Computed values

We ran r²SCAN on Cu1 Li1 Mg1 Zn1 [F$\bar{4}$3m] and found that its lowest optical phonon at the zone centre (negative if imaginary) is 95.82 cm⁻¹. We ran PBEsol on Ge1 Y1 Zn2 [P4/mmm] (+0.8% isotropic strain within the (001) plane) and found that its volume is 18 Å³ per atom. We ran LDA on C1 Nb1 W1 [P3m1] and found that its formation energy is -0.3 eV per atom. When As1 B4 P1 Sb2 [Amm2] is calculated with r²SCAN, the lowest optical phonon at the zone centre (negative if imaginary) is 101.5 cm⁻¹, the mean lattice thermal conductivity at 300 K is 162.4 W/(m K) and the mean lattice thermal conductivity at 300 K with a single isotope of each element is 195.2 W/(m K). We ran HSE06 on chalcopyrite CdSnAs2 [I-42d] (+1.6% biaxial strain in the (110) plane) and found that its volume is 29 Å³ per atom. When ordered NiGe$_{0.5}$Si$_{0.5}$ [Pmc2$_{1}$] is calculated with MACE-MPA-0 (machine-learned potential), the volume is 13 Å³ per atom. When Ge2 Hf1 O8 Sn1 [Cm] is calculated with HSE06 (remark: without LO-TO splitting), the highest zone-center phonon is 818 cm⁻¹. When Mo1 Si2 V2 [P4/mbm] is calculated with r²SCAN, the resistivity from phonons at 300 K (in the basal plane) is 48.68 μΩ cm, the resistivity from phonons at 300 K (along c) is 89.02 μΩ cm, the electron-phonon coupling constant λ is 0.680 and the electrons' mean free path at 300 K is 2.550 nm. When Tl2PBi [I-42d] is calculated with revTPSS (remark: doubtful: it includes the strain energy of another functional's geometry), the formation energy is 0.3 eV per atom. When ordered Li$_{0.5}$Na$_{0.5}$GaS$_{2}$ [I$\bar{4}$] is calculated with WC, the hole mass (harmonic mean over directions) is 0.671 m_e and the highest zone-centre vibration of the computed cell is 360.9 cm⁻¹. We ran r²SCAN on Na2InBiIBr5 [P1] (remark: without LO-TO splitting) and found that its highest zone-center phonon is 160 cm⁻¹. We ran SevenNet-l3i5 (machine-learned potential) on CsHgBiF6 [P3] and found that its elastic constant C11 is 60.33 GPa, its elastic constant C12 is 36.12 GPa, its elastic constant C13 is 31.23 GPa, its elastic constant C33 is 103.2 GPa and its elastic constant C44 is -18.35 GPa. When As2 In5 N1 P2 [R3m] (under 2 GPa pressure) is calculated with PBEsol, the lowest optical phonon at the zone centre (negative if imaginary) is 28.90 cm⁻¹. We ran HSE06 on N2 Sn1 Sr1 [I$\bar{4}$2d] and found that its calculated smallest direct gap is 2.260 eV. We ran PBEsol on VHf2NbC4 [Cmmm] and found that its bulk modulus is 274 GPa. When Al5 Si1 [Cmmm] is calculated with vdW-DF-C09, the density of states within about 0.2 eV of the Fermi level is 0.389 states/eV per atom. When Ge4 Mg1 O9 [C2] is calculated with PBEsol, the hole mass (harmonic mean over directions) is 5.002 m_e. We ran r²SCAN+rVV10 on ordered ZnSe$_{0.5}$S$_{0.25}$Te$_{0.25}$ [Pm] and found that its formation energy is -0.6 eV per atom. When Na1 Sb1 Sr1 [F$\bar{4}$3m] is calculated with TM, the calculated band gap is 1.6 eV. When MgPd2Ga [Cmcm] is calculated with SG4, the formation energy is -0.7 eV per atom. We ran PBEsol+DMFT on C1 Nb1 V1 [P2$_{1}$/m] and found that its largest lasting moment of a d shell in the paramagnet is 0.134 μB, its largest instantaneous moment of a d shell is 1.784 μB and its mass enhancement of the quasiparticles is 1.163. When Ni1 Pt1 Ti1 Zn1 [I$\bar{4}$m2] is calculated with PBEsol (remark: without LO-TO splitting), the highest zone-center phonon is 280 cm⁻¹. In experiments on unstrained AlN (wurtzite, P63mc), the band gap is 6.28 eV (300 K). We ran LDA on 2H-AlN (-2% axial strain in the [0001] direction) and found that its calculated band gap is 4.3 eV. When Cu3 Se2 [R32] (in the unit cell of Pd$_{3}$Se$_{2}$) is calculated with r²SCAN, the resistivity times mean free path, ρλ (along c) is 12.54 10⁻¹⁶ Ω m². We ran r²SCAN+D3(BJ) on Ga1 S1 Se1 Tl1 [P6$_{3}$mc] (+1.2% isotropic strain within the (0001) plane) and found that its calculated band gap is 0.3 eV. When ordered Sc$_{0.5}$Ga$_{0.5}$N [R$\bar{3}$m] (+1.6% axial strain in the [11$\bar{2}$0] direction) is calculated with evGW0@r²SCAN, the calculated band gap is 2.8 eV. When Co3 Pt1 Ru2 Ta2 [C2/m] is calculated with HSE06, the formation energy is -0.1 eV per atom. We ran MACE-MPA-0 (machine-learned potential) on La2Ni4ZnGe3 [P-4m2] (remark: without LO-TO splitting) and found that its highest zone-center phonon is 198 cm⁻¹. We ran r²SCAN on Se7 Y4 Zn1 [Cm] and found that its mean electronic relative permittivity is 7.866 and its long-wavelength refractive index (mean over directions) is 2.805. We ran vdW-DF-cx on Se2 Te2 V1 W1 [P$\bar{6}$m2] (remark: doubtful: it includes the strain energy of another functional's geometry) and found that its formation energy is -0.4 eV per atom. Measurements on As1 Zr1 (P63/mmc) find a volume of 20.16 Å³/atom (diffraction). When As1 Zr1 [R3m] is calculated with HSE06, the volume is 20 Å³ per atom. When Ba1 Co2 Ge2 [I4/mmm] (in the unit cell of CaCo$_{2}$Ge$_{2}$) is calculated with PBEsol, the density of states within about 0.2 eV of the Fermi level is 0.584 states/eV per atom.